Calculated properties

| compound | space group | theory | remark | result | observed |
|---|---|---|---|---|---|
| AgGaSn3 | No. 12 | r²SCAN | - | formation energy 0.2 eV per atom | - |
| Ho3Pt4 | No. 148 | r²SCAN | - | mean Bader basin volume (Ho) 14.6 Å³; mean Bader basin volume (Pt) 24.0 Å³ | - |
| InI2 | No. 52 | r²SCAN + SOC | - | valence spin splitting 0.00 meV; valence spin splitting coefficient α 0.00 eV Å; conduction spin splitting 0.00 meV; conduction spin splitting coefficient α 0.00 eV Å | - |
| Zr6NbRh2 | No. 12 | r²SCAN | metallic, and in good metals electrons carry most of the heat | bulk over shear modulus 3.07; longitudinal sound speed 4.67 km/s; transverse sound speed 2.22 km/s; mean sound speed 2.50 km/s; Debye temperature 274 K; minimum lattice thermal conductivity 0.69 W/(m K) | - |
| NaCmF4 | No. 143 | r²SCAN shifted to the HSE06 gap | - | refractive index at long wavelengths 1.54; electronic permittivity 2.38; refractive index at 589 nm 1.55; birefringence at long wavelengths 0.010; birefringence at 589 nm 0.011; Abbe number 99 | - |
| CePd5Al2 | I4/mmm | r²SCAN | - | magnetisation 0.074 T; spin polarisation at Fermi level 54 % | saturation moment per atom 0.25 μB (tetragonal ZrNi2Al5-type, single crystal, in a saturating field, 0.3 K, capacitive Faraday magnetometry) |
| PbRhPuO6 | P-31c | HSE | - | computed band gap 1.6 eV | - |
| K2CeS3 | C2/m | r²SCAN+rVV10 | - | mean Bader basin volume (K) 21.2 Å³; mean Bader basin volume (Ce) 18.9 Å³; mean Bader basin volume (S) 34.9 Å³ | - |